formula; symmetry; system; experiment; functional; remark; result
IrS4Sn; C2/m; isolated sheet, thickness of 2 layers; -; rVV10; -; E_vac − E_F 6.31 eV
Ni2V2O7; C2/c; -; -; r2SCAN meta-GGA; not the ground state; "transverse elastic wave velocity in the polycrystal 3.024 km/s; θ_D^el 429.4 K"
Ni2PdZn3; -; (110)-oriented film, thickness ≈ 8 Å, Cu substituted for the outermost Ni; -; HSE06 hybrid DFT; -; E_vac − E_F 4.56 eV
Rh5SrY4; P4/mmm; -; -; HSE06 hybrid DFT; doubtful; density of states within about 0.2 eV of the Fermi energy 0.368 states/eV per atom
GaIn4Mg2; P1; substitutional silicon impurity at the indium site (site 8 of 8), 1 in every 16 substituted; -; DFT (PBEsol); -; substitution energy E_sub 0.68 eV
Ni2O8SrV2; R-3; neutral nickel-site vacancy, supercell of 52 atoms; -; HSE06 hybrid DFT; -; "computed max. energy gap near E_F 2.581 eV; computed ε(lowest unoccupied) − ε(highest occupied) 0.122 eV; net spin magnetic moment per cell 0.000 Bohr magnetons; max. atomic spin moment m_s 1.722 Bohr magnetons"
ScRhSi3; Cmmm; (100) surface, 7.8 Å film; -; HSE06 hybrid DFT; -; computed band gap 0.00 eV
zircon-type ScVO4; I41/amd; Li substituting for V, 1 in 8; undoped ScVO4 (I41/amd): optical gap = 3.49 eV (77 K, lowest band of the luminescence excitation spectrum); r2SCAN+rVV10; -; "computed max. energy gap near E_F 1.416 eV; computed ε(lowest unoccupied) − ε(highest occupied) 1.416 eV"
Ti5Pd3; P4/mmm; -; -; SevenNet-0 (machine-learned potential); doubtful: it relaxed to a cell whose proportions differ from the given one's by over 8%; "elastic modulus C44 20.05 GPa; Poisson's ratio ν_H in the Hill approximation 0.437; longitudinal sound velocity v_l (polycrystalline) 4.943 km/s; transverse elastic wave velocity in the polycrystal 1.650 km/s; θ_D^el 221.1 K"
Ca2Pt9Sr; C2/m; substitutional magnesium impurity at the calcium site, 1 in every 6 substituted; -; BEEF-vdW; doubtful: it includes the strain energy of another functional's geometry; substitution energy E_sub 1.26 eV
La4YSe5; I4/mmm; -; -; r2SCAN meta-GGA; -; density of states within about 0.4 eV of the Fermi energy 0.568 states/eV per atom
MnO4U; Imma; neutral uranium-site vacancy, 24-atom cell, μ_i = μ_i(pure element); -; DFT (PBEsol); -; E_f 9.88 eV
Hf6In2N; Fm-3m; -; -; rMS-RPBEl; -; volume per atom 19.4 Å3/atom
AuNi2Pt3(110) surface; P4/mmm; t_film = 5.8 Å; -; DFT (PBEsol); -; γ_surf 2.17 J/m^2
AsIn; -; substitutional platinum impurity at the indium site, 1 in every 16 substituted; -; r2SCAN meta-GGA; doubtful: the moment doesn't fit the electron count, so bands are partly filled on this k-mesh; "net spin magnetic moment per cell 1.887 Bohr magnetons; max. atomic spin moment m_s 0.500 Bohr magnetons"
CuKTe(11-20) surface; P6_3/mmc; t_film = 4.4 Å; -; r2SCAN meta-GGA; -; computed band gap 2.32 eV